* monoclinic TiTaO3N (space group P2_1): r2SCANh ΔEf -2.7 eV per atom
* tetragonal intermetallic Mn3Ni2Zn (space group P4/mmm): r2SCAN ΔEf -0.2 eV per atom
* hexagonal Ti2MoC2O (space group P6_3/mmc): PBEsol ΔEf -1.2 eV per atom
* monoclinic barium magnesium gallium nitride BaMg2Ga2N4 (space group Cm): HSE06 ΔEf -0.7 eV per atom
* tetragonal Nb2Si3As (space group P4/nmm): r2SCAN ΔEf -0.5 eV per atom
* Tl2ScInS4 (space group R-3m): r2SCAN+rVV10 ΔEf -1.2 eV per atom
* monoclinic calcium hafnium oxide Ca2Hf5O12 (space group C2): HSE06 ΔEf -3.4 eV per atom
* tetragonal silicon(IV) sulfide (SiS2) (space group P4_2/nmc): r2SCAN+rVV10 ΔEf -0.7 eV per atom; vs observed: SiS2 (Ibam): formation enthalpy = -250 kJ/mol, or -0.88 eV/atom (298 K, thermochemical tables)
* AsSe2 (space group P-3m1): rev-vdW-DF2 ΔEf 0.0 eV per atom
* K2Se3 (space group Cmc21): r2SCAN+rVV10 ΔEf -1.0 eV per atom
* Sc2RuIr (space group Fm-3m): r2SCAN ΔEf -0.9 eV per atom
* cubic intermetallic TiW3 (space group Fm-3m): r2SCAN ΔEf 0.0 eV per atom